Calculated properties

Formula; Space group; experiment; Method; Remark; Highest-frequency Γ mode without LO–TO splitting [cm-1]
InMoO4; P-3m1; -; r2SCAN+U; without LO-TO splitting; 978
C12H12Ag2CoN8; P-42_1c; -; r2SCAN+rVV10; without LO-TO splitting; 3262
Cs4SiTe4; P-43n; -; r2SCAN+rVV10; without LO-TO splitting; 351
La2O2S; P63/mmc; -; r2SCAN meta-GGA; without LO-TO splitting; 517
ZnIn2SeS3; P1; -; r2SCAN+rVV10; without LO-TO splitting; 325
Bi2GeS4; R-3m; -; r2SCAN+rVV10; "has imaginary modes; without LO-TO splitting"; 278
SrLaAuTe3; Pnma; -; r2SCAN+rVV10; without LO-TO splitting; 160
Ca5NbN5; Cm; -; r2SCAN meta-GGA; without LO-TO splitting; 807
Ba3SnTeS4; Cmcm; -; r2SCAN+rVV10; without LO-TO splitting; 400
Cs4CaNi3F12; R-3m; -; r2SCAN+U; without LO-TO splitting; 480
Ba2HfO4; I4/mmm; -; r2SCAN meta-GGA; without LO-TO splitting; 544
CaAg2F8; P4/mcc; -; r2SCAN meta-GGA; without LO-TO splitting; 635
Ba2AlF7; C2/c; -; r2SCAN meta-GGA; without LO-TO splitting; 715
double perovskite Ca3WO6; -; highest zone-centre phonon 811 cm⁻¹ (powder, Raman); r2SCAN meta-GGA; without LO-TO splitting; 812
MgB2C2; Cmce; -; r2SCAN meta-GGA; without LO-TO splitting; 1228
TiAuAl; P63/mmc; -; r2SCAN meta-GGA; without LO-TO splitting; 339
SnP2O7; P21/c; -; r2SCAN meta-GGA; without LO-TO splitting; 1266
Ba4Bi3O10; I4/mmm; -; r2SCAN meta-GGA; "has imaginary modes; without LO-TO splitting"; 498
Ti6Ga2C; P4/mmm; -; r2SCAN meta-GGA; "has imaginary modes; without LO-TO splitting"; 694
Ti2V2O7; P1; -; r2SCAN+U; without LO-TO splitting; 777
Fe2SiO4; R-3; Fe2SiO4 (Pnma): highest zone-centre phonon 947 cm⁻¹ (293 K, polarized Raman spectroscopy); r2SCAN+U; without LO-TO splitting; 838
Li(NH3)BH4; Pnma; -; r2SCAN+rVV10; "has imaginary modes; without LO-TO splitting"; 3552
rhombohedral BaCeO3; R-3c; -; r2SCAN meta-GGA; "has imaginary modes; without LO-TO splitting"; 679
Fe4O4(AsO4)3; P-43m; -; r2SCAN+U; "has imaginary modes; without LO-TO splitting"; 880